Calculated properties

Q: What does hybrid DFT (HSE06) give for Hf4Co2NiPd [No. 25] (1 + 1 superlattice)?
A: The calculated E_g is 0.00 eV.

Task: estimate the hybrid DFT (HSE06) result for PbTe (lead(II) telluride) [No. 194].
Answer: calculated E_g 0.44 eV
Measurements on PbTe (phase not stated) find a band gap of 0.31 eV (300 K, at L point).

Q: What does TPSS give for SrRhNiBiSb [No. 129] (1 + 1 superlattice)?
A: The calculated E_g is 0.00 eV.

Task: estimate the PBEsol+DMFT result for NiAuCuIn [No. 131].
Answer: calculated E_g 0.00 eV

Task: estimate the hybrid DFT (HSE06) result for LiYbAg2Sb2 [No. 164].
Answer: calculated E_g 0.00 eV

Task: estimate the r2SCAN+rVV10 result for a sheet of PbZnSe2.
Answer: calculated E_g 0.85 eV

Q: What does hybrid DFT (HSE06) give for NaAgCd2In2S6 [Pm] (1 + 1 superlattice)?
A: The calculated E_g is 1.48 eV.

Q: What does hybrid DFT (HSE06) give for TaAs2 (tantalum diarsenide) [No. 12]?
A: The calculated E_g is 0.00 eV.

Q: What does r2SCAN+D3(BJ)-ATM give for fluorite-type SnO2 [Fm-3m]?
A: The calculated E_g is 0.89 eV.
In experiments on SnO2 (rutile, P42/mnm), the band gap is 3.5 eV.

Q: What does DFT (r2SCAN) give for MgAsP [No. 24] (1 + 1 superlattice)?
A: The calculated E_g is 1.37 eV.

Q: What does TASK give for PtSe2 (platinum(IV) selenide) [No. 205]?
A: The calculated E_g is 0.00 eV.
In experiments on PtSe2 (1T, P-3m1), the band gap is 0.62 eV (film, bilayer, scanning tunneling spectroscopy).

Task: estimate the DFT (r2SCAN) result for TaZn3 [P-6m2].
Answer: calculated E_g 0.00 eV

Task: estimate the HSE12 result for CaMgLa2Ga8 [No. 115] (2 + 2 superlattice).
Answer: calculated E_g 0.00 eV

Task: estimate the vdW-DF result for HfZrNi2Au2Si4 [P-4m2] (1 + 1 superlattice).
Answer: calculated E_g 0.00 eV

Q: What does MVS give for rhombohedral molybdenum diboride?
A: The calculated E_g is 0.00 eV.
When MoB2 (hexagonal, P6/mmm) is measured, the band gap is 0 eV (metallic, no gap).

Q: What does DFT (r2SCAN) give for DyVO4 (dysprosium orthovanadate) [No. 141]?
A: The calculated E_g is 0.69 eV.
Experiment gives it a band gap of 3.72 eV (powder, diffuse reflectance).

Q: What does hybrid DFT (HSE06) give for MoPtSi [Pnma]?
A: The calculated E_g is 0.00 eV.

Q: What does CAM-B3LYP give for ZnGa2Se2S2 [No. 111] (2 + 2 superlattice)?
A: The calculated E_g is 5.10 eV.

Task: estimate the DFT (LDA) result for TiSe2 (titanium(IV) selenide) [No. 227].
Answer: calculated E_g 0.00 eV
Experimentally, TiSe2 (P-3m1) has a band gap of 0.07 eV.

Task: estimate the M08-HX result for RbKNb2O6 [Amm2] (1 + 1 superlattice).
Answer: calculated E_g 6.86 eV

Task: estimate the hybrid DFT (HSE06) result for MoNi3Pd4 [P-4m2].
Answer: calculated E_g 0.00 eV

Q: What does PBEsol+DMFT give for BaSrFe2Co2P4 [No. 21] (1 + 1 superlattice)?
A: The calculated E_g is 0.00 eV.

Q: What does B1WC give for Mg2Cd4S4TeSe [Cm]?
A: The calculated E_g is 2.17 eV.

Q: What does QSGW give for zinc-blende germanium carbide?
A: The calculated E_g is 2.54 eV.